Computed values

Crystal & Symmetry & Case & measured & Functional & Remark & Result \\
\hline
In$_3$Al$_2$Sb$_2$As$_3$ & R3m, No. 160 & +2% uniaxial strain parallel to [1$\bar{1}$00] & - & N12 & without LO-TO splitting & highest-frequency Γ mode without LO–TO splitting 354 1/cm \\
NbNiSi & Imma, No. 74 & - & - & GGA-PBEsol & - & cell volume per atom 12.9 Å3/atom \\
Mg$_2$Hg$_4$Se$_3$S$_3$ & P1, No. 1 & - & - & HSE06 hybrid DFT & - & computed E$_g$ (direct) 1.341 eV; hole effective mass (harmonic mean over directions) 0.341 m₀ \\
TiNi$_2$P$_2$ & P$\bar{3}$m1, No. 164 & - & - & MACE-MPA-0 (machine-learned potential) & - & cell volume per atom 13.4 Å3/atom \\
NaLiCdO$_2$ & C2/m, No. 12 & - & - & HSE06 hybrid DFT & - & minimum first-shell coordination distance d$_{min}$ of Cd 2.115 Å; largest Cd–ligand distance in the first coordination shell 2.154 Å \\
Mo$_2$Ni & I4/mcm, No. 140 & - & - & r2SCAN meta-GGA & - & cell volume per atom 13.9 Å3/atom \\
Sr$_2$OsH$_6$ & Fm$\bar{3}$m, No. 225 & - & - & GGA-PBEsol & - & average high-frequency dielectric constant 4.422; direction-averaged n(0) 2.103; n$_e$ − n$_o$ 0.000 \\
La2TaNb3Ru4 & C222 & - & - & PET-OMat-S (machine-learned potential) & - & cell volume per atom 21.2 Å3/atom \\
ZrNbMoN$_3$ & P6$_3$22, No. 182 & - & - & r2SCAN meta-GGA & - & e-ph resistivity at 300 K (I ∥ ab) 69.74 μΩ·cm; phonon-limited resistivity along the c axis at 300 K 74.20 μΩ·cm; e-ph coupling constant 0.740; conduction-electron mean free path at 300 K 3.946 nm \\
CoPt$_3$ & C2/m, No. 12 & - & - & PET-OMat-S (machine-learned potential) & without LO-TO splitting & highest-frequency Γ mode without LO–TO splitting 202 1/cm \\
HfZrCo$_2$Zn & Imm2, No. 44 & +2.25% uniaxial strain parallel to [010] & - & DFT-LDA & - & mean density of states in a window of roughly ±0.2 eV centred on E$_F$ 0.911 states/eV per atom \\
RuLi₂Cl₆ & R3̄, no. 148 & - & - & rVV10 & without LO-TO splitting & highest-frequency Γ mode without LO–TO splitting 334 1/cm \\
lanthanum tantalate & P2/c, No. 13 & - & - & GGA-PBEsol & - & computed E$_g$ (direct) 4.152 eV \\
Pd$_3$In & R$\bar{3}$m, No. 166 & - & - & HSE12 & - & cell volume per atom 16.0 Å3/atom \\
CdHgZnTe$_3$ & Imm2, No. 44 & - & - & Stillinger-Weber (force field) & - & B$_0$ 46 GPa \\
TaSbO & P2$_1$/c, No. 14 & - & - & TASK & - & mean density of states in a window of roughly ±0.4 eV centred on E$_F$ 0.278 states/eV per atom \\
VSn$_3$ & I4/mmm, No. 139 & - & - & HSE06 hybrid DFT & - & formation energy per atom 0.14 eV/atom \\
Rb6Cl2I3Br & C2 & - & - & MACE-MPA-0 (machine-learned potential) & - & cell volume per atom 45.0 Å3/atom \\
scheelite-type yttrium arsenate & - & - & - & r2SCAN meta-GGA & - & lowest zone-center optical phonon frequency (negative if imaginary) 156.5 1/cm \\
Bi$_3$S$_3$Se$_2$ & I4/mmm, No. 139 & - & - & rVV10 & - & cell volume per atom 26.4 Å3/atom \\
trigonal barium disilicide & - & (11$\bar{2}$0)-plane biaxial strain: -2.25%, cell clamped out of plane & - & HSE06 hybrid DFT & - & mean density of states in a window of roughly ±0.2 eV centred on E$_F$ 0.251 states/eV per atom; ⟨v$_F$⟩ 6.230 10⁵ m/s \\
zinc blende lanthanum nitride & - & - & LaN (Fm-3m): volume = 18.62 Å³/atom (diffraction) & r2SCANh & - & cell volume per atom 21.9 Å3/atom \\
In$_3$AlNSb$_3$ & Amm2, No. 38 & - & - & r2SCAN meta-GGA & - & cell volume per atom 28.1 Å3/atom \\
SrNiCuSi & R3m & - & - & HSE06 hybrid DFT & - & mean density of states in a window of roughly ±0.2 eV centred on E$_F$ 0.349 states/eV per atom; ⟨v$_F$⟩ 6.965 10⁵ m/s \\